Computed values

Formula  Space group  Case  Functional  Cell volume per atom [A^3/atom]  observed
OsRuFe2P8  C2/m  +1% uniaxial strain along [001]  SevenNet-0+D3(BJ) (machine-learned potential)  13  -
trigonal CsNaPbF6  P312, #149  -  PBEsol  21  -
trigonal PbGe6Si  P3m1, #156  -  PBEsol  24  -
VPt  Pm-3m  -  r²SCAN  15  VPt (P4/mmm): volume = 14.08 Å³/atom (diffraction)
Hg3ZnSe4  Amm2  at 2 GPa  HSE06  27  -
trigonal In4NP3  P3m1, #156  -  SG4  23  -
orthorhombic Co6Zn3Si2Ge  Cmmm, #65  (001) in-plane biaxial strain of -1%  SevenNet-0 (machine-learned potential)  12  -
monoclinic Fr2Na3ICl4  Cm, #8  -  PBEsol  33  -
tetragonal HfCl4  I-42m, #121  -  HSE06+D3  35  HfCl4 (P2/c): volume = 27.35 Å³/atom (diffraction)
trigonal CdZnSeTe  P3m1, #156  -  PET-OMat-S (machine-learned potential)  30  -
cubic Ti3W  Pm-3n, #223  -  TM  16  -
tetragonal In2GaP2As  I-4m2, #119  (001) in-plane biaxial strain of -1.5%  r²SCAN  24  -